Calculated properties

- NbOS (Cmmm): PBE a 6.789 Å, unit-cell edge length b 8.625 Å, lattice constant c 3.205 Å, D_calc 4.989 g/cm³, mean NN distance 2.191 Å, shortest center-to-vertex distance in the O coordination polyhedron 2.052 Å
- Cu3Au-type ScPt3: PBEsol C44 135.2 GPa, Poisson's ratio ν_H in the Hill approximation 0.298, polycrystalline longitudinal elastic wave velocity v_l 4.687 km s⁻¹, S-wave velocity of the polycrystalline material 2.516 km s⁻¹, Debye temperature derived from elastic moduli 336.1 K
- face-centered cubic Cu: PBEsol electronic DOS in a window of about ±0.2 eV centered on the Fermi energy 0.309 states/eV per atom, Fermi-surface average of v_F 10.71 10⁵ m/s, arithmetic mean of the Voigt and Reuss shear moduli 65.42 GPa, E_VRH 174.4 GPa, C11 218.4 GPa, C12 152.2 GPa [lab value: shear modulus = 44 GPa (approximate value), Young's modulus = 117 GPa (fcc), C11 = 168.4 GPa (cubic, single crystal, 298 K), C12 = 121.4 GPa (A1, single crystal, 298 K, adiabatic)]
- monoclinic ordered Ga0.25Al0.75As (Cm, monoclinic): r2SCAN effective mass of electrons 0.17 m₀
- W2MoO9 (P-3m1): LDA computed E_g (direct) 0.384 eV
- tetragonal Ni5Cd4Ga (P4/m, tetragonal), lattice parameters set to Ni5Zn4Ga values: PBEsol electronic DOS in a window of about ±0.2 eV centered on the Fermi energy 0.503 states/eV per atom
- TiMoSe4 (P-6m2): GFN1-xTB (tight binding) (remark: doubtful: it relaxed to a cell whose proportions differ from the given one's by over 8%) V/N 19.8 Å³ per atom
- orthorhombic Si2GeO6 (C222, orthorhombic), (001) biaxial strain, ε = +0.75%: PBEsol energy difference ΔE with respect to the unstrained lattice 0.477 meV/atom, average in-plane stress (tensile positive) 0.863 GPa
- tetragonal NaMgSb (P4/nmm, tetragonal): PBE compression modulus 27 GPa
- tetragonal Li4AsH (I4_1/a, tetragonal): r²SCAN+D4 computed E_g (direct) 1.794 eV
- δ′-NbN (P6_3/mmc, hexagonal): PBE electronic DOS in a window of about ±0.2 eV centered on the Fermi energy 0.200 states/eV per atom, Fermi-surface average of v_F 4.435 10⁵ m/s
- tetragonal LaYAl2O6 (I-42m, tetragonal), (001) biaxial strain, ε = +1.6%: PBEsol energy difference ΔE with respect to the unstrained lattice 5.276 meV/atom, average in-plane stress (tensile positive) 5.201 GPa
- orthorhombic ordered W0.5Mo0.5S1.5Te0.5 (Imm2, orthorhombic), (010) biaxial strain, ε = -0.75%: PBE+D3(BJ) a 3.211 Å, unit-cell edge length b 25.74 Å, lattice constant c 5.516 Å, D_calc 7.336 g/cm³, mean NN distance 2.450 Å, shortest center-to-vertex distance in the Mo coordination polyhedron 2.401 Å
- MgZn3S4 (Cm): PBE+D3 effective mass of electrons 0.19 m₀
- cubic antiperovskite Sr3NBi: CHGNet 0.3.0 (machine-learned potential) compression modulus 32 GPa
- CuHV2O6 (R3): PET-MAD-S 1.6 (machine-learned potential) V/N 9.2 Å³ per atom
- trigonal Mo2Co2NiSi4 (P3m1, trigonal), (0001) biaxial strain, ε = -1.5%: PBEsol V/N 13.2 Å³ per atom
- Ag (Fm-3m): rev-vdW-DF2 V/N 17.3 Å³ per atom [lab value: volume = 17.05 Å³/atom (293 K, diffraction)]
- monoclinic ordered BiSbSe1.5Te1.5 (Cm, monoclinic): PET-OMat-S+D3(BJ) (machine-learned potential) lowest ω_opt(Γ) (< 0 if imaginary) 26.24 cm⁻¹
- tetragonal Ba3Au2O6 (I4/mmm, tetragonal): MACE-MPA-0 (machine-learned potential) (remark: without LO-TO splitting) highest optical phonon frequency at Γ 515 cm⁻¹
- ordered LiGaS1.5Te0.5, 2D slab, lattice parameters set to In2Ga2S3Te values: PBEsol (remark: doubtful) work function 4.61 eV
- CdHg2Se3 (C222): LDA computed energy band gap 0.00 eV
- trigonal SnGe2Te3 (P3m1, trigonal): PBE formation energy -0.15 eV per atom
- hexagonal MnRuAs (P-62m, hexagonal), (0001) biaxial strain, ε = -3%: PBEsol ε_zz (z normal to the (0001) plane) 3.428 %
- 6H-SiC (P63mc), +0.8% biaxial strain in the (0001) plane: GFN1-xTB (tight binding) computed energy band gap 2.28 eV [lab value: unstrained SiC (6H, P63mc): band gap = 2.86 eV (298 K, indirect)]
- trigonal MgZnPI (P3m1, trigonal), at a pressure of 8 GPa: PBEsol V/N 22.7 Å³ per atom
- TiCr3Al2C2 (P3m1), +3% uniaxial strain along [11-20]: PBEsol a 2.878 Å, lattice constant c 12.72 Å, D_calc 5.045 g/cm³, mean NN distance 2.129 Å, shortest center-to-vertex distance in the C coordination polyhedron 1.937 Å, maximum first-shell C–neighbour separation r_max 2.074 Å
- CuPt-ordered In0.5Ga0.5P: MACE-MPA-0+D3(BJ) (machine-learned potential) (remark: without LO-TO splitting) highest optical phonon frequency at Γ 354 cm⁻¹ [lab value: In0.5Ga0.5P (alloy, F-43m): highest zone-centre phonon = 372 cm⁻¹ (infrared transmission)]
- TiZr3O8 (I4/mmm): MACE-MPA-0 (machine-learned potential) V/N 11.0 Å³ per atom
- α-Si3N4, (0001) biaxial strain, ε = -2%: GFN1-xTB (tight binding) computed E_g (direct) 5.111 eV [lab value: unstrained Si3N4 (P31c): optical gap = 5.6 eV (powder, diffuse reflectance edge)]
- trigonal ordered WVSe1.5Te2.5 (P3m1, trigonal), spins antiparallel between neighbouring (0001) planes: rev-vdW-DF2 D_calc 7.973 g/cm³, mean NN distance 2.620 Å
- cubic KC (F-43m, cubic): PET-OMAD-S (machine-learned potential) V/N 33.2 Å³ per atom [lab value: KC (C2/m): volume = 32.07 Å³/atom (diffraction)]